First-principles data

Within PBEsol, In6MoO12 (#148) is found to have a density of 6.929 g/cm³, a mean distance to the nearest neighbour of 2.021 Å, a lattice constant a of 9.516 Å, a lattice constant c of 8.955 Å and a mean distance from the Mo site to its 6 nearest neighbours of 1.926 Å.
Experiment gives ISSb (Pnma) a density of 5.33 g/cm³ (308 K, X-ray) and a = 8.52, b = 4.1, c = 10.13 Å (diffraction, on the paper's own axes). ISSb (#62) (Pna2_1 starting structure) was studied in PBE+D3(BJ), where its density equals 5.395 g/cm³, its mean distance to the nearest neighbour equals 2.711 Å, its lattice constant a equals 8.433 Å, its lattice constant b equals 4.056 Å, its lattice constant c equals 10.10 Å and its shortest distance from Sb to another atom equals 2.507 Å.
Within PBEsol, AgCo2Ti (#25) is found to have a density of 8.654 g/cm³, a lattice constant a of 2.748 Å, a lattice constant c of 4.795 Å and a mean distance from the Ti site to its 12 nearest neighbours of 2.627 Å.
CuFeMgMo (#99) was studied in PBEsol, where its density equals 7.135 g/cm³, its mean distance to the nearest neighbour equals 2.580 Å, its lattice constant a equals 2.649 Å, its lattice constant c equals 7.948 Å and its mean distance from the Mg site to its 14 nearest neighbours equals 2.928 Å.
Al2BSb3 (#119) was studied in r²SCAN, where its density equals 4.646 g/cm³, its mean distance to the nearest neighbour equals 2.519 Å, its lattice constant a equals 4.130 Å, its lattice constant c equals 18.02 Å and its mean distance from the B site to its 4 nearest neighbours equals 2.413 Å.
CoNi4Si4Zr3 (#6) was studied in PBEsol, where its density equals 6.888 g/cm³, its mean distance to the nearest neighbour equals 2.387 Å, its lattice constant a equals 6.202 Å, its lattice constant b equals 3.737 Å, its lattice constant c equals 7.077 Å and its β of the conventional cell equals 92.56 °.
Within PBEsol, CuPS2 (#38) is found to have a density of 4.276 g/cm³, a mean distance to the nearest neighbour of 2.349 Å, a lattice constant a of 3.425 Å, a lattice constant b of 3.215 Å, a lattice constant c of 11.19 Å and a mean distance from the P site to its 8 nearest neighbours of 2.613 Å.
Within PBE, ordered Mg0.5Zn0.5S (#123) is found to have a density of 3.696 g/cm³, a mean distance to the nearest neighbour of 2.585 Å, a lattice constant a of 3.655 Å, a lattice constant c of 5.172 Å and a mean distance from the S site to its 6 nearest neighbours of 2.585 Å.
Within PBEsol, CoIrTa (#74) is found to have a density of 17.12 g/cm³, a mean distance to the nearest neighbour of 2.536 Å, a lattice constant a of 4.761 Å, a lattice constant b of 5.133 Å, a lattice constant c of 6.859 Å and a mean distance from the Ta site to its 16 nearest neighbours of 2.915 Å.
Zr2CoCuSn2 (P3m1) was studied in PBEsol, where its density equals 8.273 g/cm³, its mean distance to the nearest neighbour equals 2.625 Å, its lattice constant a equals 4.317 Å, its lattice constant c equals 6.746 Å and its mean distance from the Zr site to its first shell of neighbours equals 3.019 Å.
RuPtCu2Al8 (C222) was studied in PBE, where its density equals 5.693 g/cm³, its mean distance to the nearest neighbour equals 2.562 Å, its lattice constant a equals 5.061 Å, its lattice constant b equals 8.562 Å, its lattice constant c equals 8.603 Å and its mean distance from the Ru site to its 10 nearest neighbours equals 2.565 Å.
Within PBE, ordered Na3OCl0.5Br0.5 (#123) is found to have a density of 2.474 g/cm³, a mean distance to the nearest neighbour of 2.471 Å, a lattice constant a of 4.575 Å, a lattice constant c of 9.150 Å and a mean distance from the Na site to its 2 nearest neighbours of 2.287 Å.